{"compound": "Cd4N7Ti8", "space_group": "P4mm, no. 99", "method": "DFT (r2SCAN)", "volume [Å³/atom]": 12.6}
{"compound": "O6TiZr2", "space_group": "P321, no. 150", "method": "DFT (r2SCAN)", "volume [Å³/atom]": 11.8}
{"compound": "C3Mo2Zr", "space_group": "P63/mmc, no. 194", "method": "DFT-LDA", "volume [Å³/atom]": 10.7}
{"compound": "Ba4O7", "space_group": "C2/m, no. 12", "method": "hybrid DFT (HSE06)", "volume [Å³/atom]": 17.8}
{"compound": "cobalt pyroarsenate", "space_group": "P21/c, no. 14", "expt.": "Co2As2O7 (P-1): volume = 11.81 Å³/atom (295 K, diffraction)", "method": "DFT (r2SCAN)", "volume [Å³/atom]": 11.4}
{"compound": "As7Cs7S15Si", "space_group": "P1, no. 1", "method": "r²SCAN+rVV10", "volume [Å³/atom]": 31.0}
{"compound": "Mn11RhSe12", "space_group": "C2/m, no. 12", "method": "DFT (r2SCAN)", "volume [Å³/atom]": 19.5}
{"compound": "BLu12O42PZr10", "space_group": "Cm, no. 8", "method": "DFT (r2SCAN)", "volume [Å³/atom]": 15.0}
{"compound": "lithium peroxide", "space_group": "P-62m, no. 189", "expt.": "Li2O2 (P63/mmc): volume = 8.47 Å³/atom (diffraction)", "method": "DFT (r2SCAN)", "volume [Å³/atom]": 8.0}
{"compound": "Ag3F12LaY2", "space_group": "P-6, no. 174", "method": "DFT (r2SCAN)", "volume [Å³/atom]": 13.4}
{"compound": "Ag2Al3Au4Ga3O12", "space_group": "Pc, no. 7", "method": "hybrid DFT (HSE06)", "volume [Å³/atom]": 14.1}
{"compound": "Pt7Zn5Zr4", "space_group": "P-43m, no. 215", "method": "r²SCAN+rVV10", "volume [Å³/atom]": 16.4}
{"compound": "Mo14O76SeV14", "space_group": "R3, no. 146", "method": "r²SCAN+rVV10", "volume [Å³/atom]": 13.8}
{"compound": "AuBi2Te4", "space_group": "R-3m, no. 166", "method": "r²SCAN+rVV10", "volume [Å³/atom]": 30.8}
{"compound": "NdB3C3", "space_group": "Pm-3n", "method": "DFT (r2SCAN)", "volume [Å³/atom]": 8.3}
{"compound": "silicon monoselenide", "space_group": "Cmc21, no. 36", "method": "r²SCAN+rVV10", "volume [Å³/atom]": 24.4}
{"compound": "O9Sr3W2", "space_group": "C2/c, no. 15", "method": "DFT (r2SCAN)", "volume [Å³/atom]": 12.9}
{"compound": "CoNiSc", "space_group": "Imma, no. 74", "method": "DFT (r2SCAN)", "volume [Å³/atom]": 13.5}
{"compound": "AsLaSSr", "space_group": "R3m, no. 160", "method": "r²SCAN+rVV10", "volume [Å³/atom]": 28.7}
{"compound": "GaLa3Mg3Ni2", "space_group": "P-62m, no. 189", "method": "DFT (PBEsol)", "volume [Å³/atom]": 22.2}
{"compound": "Ni3Tm6Zn2", "space_group": "I4/mmm, no. 139", "method": "DFT (r2SCAN)", "volume [Å³/atom]": 20.3}
{"compound": "BaFeLaO6Ti", "space_group": "Pma2, no. 28", "method": "hybrid DFT (HSE06)", "volume [Å³/atom]": 12.3}
{"compound": "N3Ti4Zn", "space_group": "P63/mmc, no. 194", "method": "DFT (r2SCAN)", "volume [Å³/atom]": 11.2}
{"compound": "ordered ZrSe1.75S0.25", "space_group": "P3m1, no. 156", "method": "r²SCAN+rVV10", "volume [Å³/atom]": 25.3}